When AgBa4Pb4Zn3 (space group Imm2, orthorhombic) is calculated with DFT (PBEsol), the volume is 32.0 Å³ per atom.

When As2FeP2Si4 (space group P1, triclinic) is calculated with DFT (r2SCAN), the volume is 16.8 Å³ per atom.

We ran MACE-MPA-0 (machine-learned potential) on Al2O6PbTi (space group C2/c, monoclinic) and found that its volume is 13.9 Å³ per atom.

When Mn3Fe8Si5 (space group Pm-3m) is calculated with TM, the volume is 10.5 Å³ per atom.

When Rb3LiAg2BiSb (space group Pm) is calculated with hybrid DFT (HSE06), the volume is 36.6 Å³ per atom.

When CoPd3Si4Zr2 (space group C222, orthorhombic) is calculated with DFT (PBEsol), the volume is 14.9 Å³ per atom.

When Ag2In2S5Zn (space group Cm, monoclinic) is calculated with DFT (PBEsol), the volume is 22.8 Å³ per atom.

When AuCu4Mg3Zn (space group Fmm2) is calculated with SevenNet-l3i5 (machine-learned potential), the volume is 15.1 Å³ per atom.

We ran PET-MAD-S 1.6 (machine-learned potential) on Ba2Cu2HfS5 (space group C2/m, monoclinic) and found that its volume is 22.2 Å³ per atom.

We ran PET-OMat-S (machine-learned potential) on KBr2 (space group C2/m) and found that its volume is 43.1 Å³ per atom.

We ran hybrid DFT (HSE06) on CdMgSSe (space group P3m1, trigonal) and found that its volume is 25.9 Å³ per atom.

When NdTe2 (space group P4/nmm) is calculated with MACE-MPA-0 (machine-learned potential), the volume is 30.7 Å³ per atom. In the lab, NdTe2 (P4/nmm) shows a volume of 29.30 Å³/atom (diffraction).

When selenium dioxide (space group Pmc21, orthorhombic) is calculated with MACE-MPA-0+D3(BJ) (machine-learned potential), the volume is 14.8 Å³ per atom. In the lab, SeO2 (P42/mbc) shows a volume of 14.58 Å³/atom (139 K, diffraction).

When V2NiSi2 (space group C2/m) is calculated with PET-OMat-S (machine-learned potential), the volume is 12.8 Å³ per atom.

We ran DFT (r2SCAN) on C3CrTaZr (space group Imm2, orthorhombic) and found that its volume is 11.2 Å³ per atom.

We ran DFT (r2SCAN) on Al4FeGa2Zn2 (space group Amm2, orthorhombic) and found that its volume is 14.8 Å³ per atom.